| Formula | Space group | System | experimental value | Method | Mean atomic volume [A^3/atom] |
|---|---|---|---|---|---|
| hexagonal Ce3TaO6Cl3 | P63/m, hexagonal | +0.8% (0001) biaxial strain | unstrained Ce3TaO6Cl3 (P63/m): volume 15.49 Å³/atom (diffraction) | PBEsol | 15.1 |